First-principles data

[DFT (r2SCAN)] laurite (RuS2): volume = 14.9 Å³/atom [measured: volume 14.72 Å³/atom (diffraction)]
[AM05] rock salt EuSe in Fm-3m: formation energy = -2.04 eV/atom [measured: formation enthalpy -450.4 kJ/mol (298 K)]
[PBE+D3] hexagonal ZrIrSn in P-62c: lattice constant a = 7.334 Å, lattice constant c = 7.294 Å [measured: a = 7.321, c = 7.322 Å (single crystal, single-crystal X-ray diffraction)]
[B3LYP] alpha-Al2O3: Debye temperature = 1015 K [measured: Debye temperature 1024.8 K (α-Al2O3, 300 K, from elastic constants, Hill average of single-crystal constants, ultrasonic pulse)]
[r2SCAN0] hexagonal Ti3AlC2 in P6_3/mmc (remark: without LO-TO splitting): highest zone-center phonon = 686 cm-1 [measured: highest zone-centre phonon 658 cm⁻¹ (Raman scattering)]
[DFT (r2SCAN)] orthorhombic CsPbI2Br in Pnma: cohesive energy = 2.76 eV per atom
[B3LYP] chalcopyrite ZnSnAs2 in I-42d: volume = 26.8 Å³/atom [measured: volume 25.04 Å³/atom (diffraction)]
[PBEsol with ACBN0's U's] trigonal CaI2 in P-3m1, cell and ions relaxed in r2SCAN+rVV10: calculated band gap = 4.91 eV [measured: band gap 6.0 eV]
[QSGW with the vertex] hexagonal Bi3(TeO6)(BO3) in P6_3, r2SCAN-optimized structure: calculated least direct gap = 5.24 eV
[revPBE+D3] cubic BaIrO3 in Pm-3m: formation energy = -1.43 eV/atom
[rev-vdW-DF2] γ-CuBr in F-43m: lattice constant a = 5.676 Å [measured: a = 5.69 Å (γ, 298 K)]
[r2SCAN+D3] monoclinic Li2ZrO3 in C2/c: volume = 9.9 Å³/atom
[vdW-DF-cx] Na2Ti6O13 in C2/m: volume = 12.2 Å³/atom [measured: volume 12.20 Å³/atom (diffraction)]
[DFT (PBE)] AlB2-type CrB2: elastic constant C33 = 442 GPa, elastic constant C44 = 150 GPa, elastic constant C66 = 236 GPa [measured: C33 343.3 GPa (single crystal, 300 K, rectangular parallelepiped resonance), C44 143.1 GPa (single crystal, 300 K, rectangular parallelepiped resonance), C66 233.2 GPa (single crystal, 300 K, rectangular parallelepiped resonance)]
[revPBE] L12 CrPt3 in Pm-3m: volume = 15.2 Å³/atom [measured: volume 14.52 Å³/atom (diffraction)]
[DD-r2SCANH with spin-orbit coupling] monoclinic Na2CdGe2S6 in Cc, r2SCAN-optimized structure: calculated band gap = 4.25 eV